[GLLB-SC] δ-GaSe (space group P63mc, hexagonal): calculated band gap = 1.74 eV [experiment: GaSe (P63mc): band gap = 3.5 eV (film, 1 layer, 77 K, scanning tunnelling spectroscopy)]
[DFT-PBEsol] orthorhombic Sr2Ca4SnGeO2 (space group Cmmm, orthorhombic): average distance d_avg from Ca to the 2 nearest atoms = 2.389 Å
[DFT (r2SCAN)] orthorhombic TaNbN2 (space group Amm2, orthorhombic), neutral V_Ta defect, under +3% of biaxial strain in the (11-20) plane, 32-atom cell, from the pure elements: defect formation enthalpy ΔHf = 2.37 eV
[HSE06@PBE] monoclinic ZnWO4(001) surface, 9.9 Å film: ionization energy = 9.05 eV
[rVV10] trigonal WMoTe3S (space group P3m1, trigonal): E_mix (ref. WMoTe4 and WMoS4, both P-6m2) = 37.20 meV/atom
[DFT-PBE] monoclinic AuCu3Sn4(010) surface (space group C2/m, monoclinic), 8.5 Å film: average distance from each atom to its closest neighbor = 2.632 Å, slab thickness between the outermost nuclei = 6.423 Å, minimum distance between any two atoms = 2.550 Å
[DFT-PBEsol] FeSi-type RuSi(001) surface (space group P213, cubic), 9.4 Å film: average distance from each atom to its closest neighbor = 2.401 Å, slab thickness between the outermost nuclei = 7.752 Å, minimum distance between any two atoms = 2.379 Å
[DFT-PBEsol] D022 TiAl3, Hf_Ti defect, 1 in 9: substitution energy = 0.12 eV
[DFT-PBEsol] 2H-LiNbS2(11-20) surface (space group P63/mmc, hexagonal), 8.4 Å film: electron affinity (EA) = 4.08 eV
[DFT-PBE] Sc3YAl2N6 (space group C2), Sn substituting for Al (6-fold site), 1 in 6: lattice constant a = 5.447 Å, lattice parameter b = 9.698 Å, unit-cell parameter c = 5.442 Å, average distance from the dopant site to its 6 nearest neighbors = 2.259 Å, volumetric strain based on volume per atom = 0.940 %
[HSE06@PBE] Sb3Ga3Se6Te2S, two-dimensional crystal (remark: doubtful): electron affinity (EA) = 4.22 eV
[PBE+D3(BJ)] tetragonal Ga2S2Te (space group I41md, tetragonal), neutral Ga_i defect, 30-atom cell, from the pure elements: defect formation enthalpy ΔHf = 1.83 eV
[DFT-PBE] CdInGaO4 (space group Imma), F substituting for O (next to 1 Cd, 1 Ga and 2 In), 1 in 16: lattice constant a = 6.247 Å, lattice parameter b = 6.573 Å, unit-cell parameter c = 9.165 Å, average distance from the dopant site to its 4 nearest neighbors = 2.343 Å, volumetric strain based on volume per atom = 1.850 %
[HSE06@PBE] monoclinic SnGeO4(001) surface (space group P21/c, monoclinic), 7.6 Å film: ionization energy = 8.62 eV
[PBE+D3(BJ)] trigonal WSSe (space group P-3m1, trigonal), under +1.5% of biaxial strain in the (0001) plane (on the ordered crystal's own axes): calculated max. energy gap near EF = 0.719 eV, calculated HOMO-LUMO energy gap ΔEHL = 0.719 eV [experiment: WSSe (P3m1): optical gap = 1.9 eV (film, 1 layer, 0 K, photoluminescence)]
[DFT-PBEsol] monoclinic InB5N6 (space group Cm, monoclinic): formation enthalpy = -0.82 eV atom⁻¹